* monoclinic Nb1 O8 Ti2 W1 (space group Pm), -1% equibiaxial strain in (001): r2SCAN D(E) averaged from about 0.4 eV below to about 0.4 eV above E$_{F}$ 0.394 states/eV per atom, strain-induced change in total energy 1.956 meV/atom, average in-plane stress (tensile positive) -2.972 GPa
* cubic Cd1 In4 Mg1 Te8 (space group F-43m): LDA D(E) averaged from about 0.4 eV below to about 0.4 eV above E$_{F}$ 0.116 states/eV per atom
* trigonal S6 Se1 Sn2 Ta1 Te1 V1 (space group P3m1), +2.4% equibiaxial strain in (0001): LDA D(E) averaged from about 0.4 eV below to about 0.4 eV above E$_{F}$ 0.448 states/eV per atom, spin polarization around the Fermi energy 36.68 %, maximum atom-resolved spin moment 1.224 μ_B
* InB5As6 (space group Amm2): r2SCAN D(E) averaged from about 0.4 eV below to about 0.4 eV above E$_{F}$ 0.081 states/eV per atom
* tetragonal Mn1 Pd2 Sb1 (space group P4/mmm), alternating spin-up and spin-down (110) planes: PBE D(E) averaged from about 0.4 eV below to about 0.4 eV above E$_{F}$ 0.598 states/eV per atom, maximum atom-resolved spin moment 3.905 μ_B, energy relative to the FM-initialized state -103.2 meV per Mn atom; vs experiment: Mn1 Pd2 Sb1 (Fm-3m): ordered moment 4.4 μB (for Mn, magnetic and neutron diffraction study)
* monoclinic Ge2 Mo1 Si6 W3 (space group C2/m), -3% equibiaxial strain in (100): PW91 D(E) averaged from about 0.4 eV below to about 0.4 eV above E$_{F}$ 0.154 states/eV per atom
* monoclinic Ge2 Ir3 Ni5 Si6 (space group Pm): PBE D(E) averaged from about 0.4 eV below to about 0.4 eV above E$_{F}$ 0.304 states/eV per atom
* Zr3VN4 (space group Pm-3m): PBE D(E) averaged from about 0.4 eV below to about 0.4 eV above E$_{F}$ 0.285 states/eV per atom, maximum atom-resolved spin moment 1.675 μ_B
* Pd2CuSn (space group P3m1), at 8 GPa: PBE D(E) averaged from about 0.4 eV below to about 0.4 eV above E$_{F}$ 0.470 states/eV per atom
* hexagonal C6 Ta1 V4 W1 (space group P-6), -0.8% equibiaxial strain in (0001): PBE D(E) averaged from about 0.4 eV below to about 0.4 eV above E$_{F}$ 0.845 states/eV per atom
* monoclinic Cu1 Mg3 O4 (space group P2/m): LDA D(E) averaged from about 0.4 eV below to about 0.4 eV above E$_{F}$ 0.249 states/eV per atom, maximum atom-resolved spin moment 0.000 μ_B
* tetragonal Ba3 Se9 Ti2 Zr1 (space group P4mm), +1.2% equibiaxial strain in (100): PBEsol D(E) averaged from about 0.4 eV below to about 0.4 eV above E$_{F}$ 0.256 states/eV per atom, strain-induced change in total energy 1.649 meV/atom, average in-plane stress (tensile positive) 0.727 GPa
* orthorhombic Fe2 Mn1 Ni5 Pd4 (space group Pmm2), +1% equibiaxial strain in (001): PBEsol D(E) averaged from about 0.4 eV below to about 0.4 eV above E$_{F}$ 0.834 states/eV per atom, spin polarization around the Fermi energy -42.83 %, maximum atom-resolved spin moment 3.447 μ_B, strain-induced change in total energy 1.881 meV/atom, average in-plane stress (tensile positive) 2.498 GPa
* HfTiVN3 (space group P-3m1), P-3m1 order with 33% unlike pairs: r2SCAN D(E) averaged from about 0.4 eV below to about 0.4 eV above E$_{F}$ 0.521 states/eV per atom, relative energy vs. P3m1 ordering 1.671 meV/atom
* orthorhombic Hg1 Mn2 Sn1 (space group Pmmm), +4.5% equibiaxial strain in (100): PBEsol D(E) averaged from about 0.4 eV below to about 0.4 eV above E$_{F}$ 0.713 states/eV per atom, maximum atom-resolved spin moment 3.541 μ_B
* LiCo6P4 (space group P-6m2), +4.5% biaxial strain in the (10-10) plane, other dimensions held: PBEsol D(E) averaged from about 0.4 eV below to about 0.4 eV above E$_{F}$ 0.691 states/eV per atom
* Au2Ag2SnSb (space group Pmm2): PBEsol D(E) averaged from about 0.4 eV below to about 0.4 eV above E$_{F}$ 0.346 states/eV per atom
* orthorhombic Mo1 Se8 Ta1 W2 (space group Pmm2), ε$_{biax}$ = +2% in the (010) plane, all other strains zero: rev-vdW-DF2 (remark: doubtful) D(E) averaged from about 0.4 eV below to about 0.4 eV above E$_{F}$ 0.251 states/eV per atom
* orthorhombic In1 Lu1 V1 (space group Fmm2), +1.5% equibiaxial strain in (010): revPBE D(E) averaged from about 0.4 eV below to about 0.4 eV above E$_{F}$ 0.633 states/eV per atom, maximum atom-resolved spin moment 2.700 μ_B
* monoclinic ordered TiGe$_{0.5}$Si$_{1.5}$ (space group P2/c), -2% equibiaxial strain in (001): LDA D(E) averaged from about 0.4 eV below to about 0.4 eV above E$_{F}$ 0.358 states/eV per atom
* monoclinic Mo1 S2 Te6 W3 (space group Pm): LAK D(E) averaged from about 0.4 eV below to about 0.4 eV above E$_{F}$ 0.222 states/eV per atom
* monoclinic C1 Hf3 N2 (space group C2/m), ε$_{biax}$ = -3% in the (001) plane, all other strains zero: AM05 D(E) averaged from about 0.4 eV below to about 0.4 eV above E$_{F}$ 0.232 states/eV per atom, strain-induced change in total energy 50.14 meV/atom, average in-plane stress (tensile positive) -25.08 GPa
* cubic C1 N1 Nb2 (space group Fd-3m): vdW-DF D(E) averaged from about 0.4 eV below to about 0.4 eV above E$_{F}$ 0.363 states/eV per atom
* orthorhombic O8 Ti1 V3 (space group Cmmm): r2SCAN D(E) averaged from about 0.4 eV below to about 0.4 eV above E$_{F}$ 0.446 states/eV per atom, spin polarization around the Fermi energy 99.81 %, maximum atom-resolved spin moment 0.884 μ_B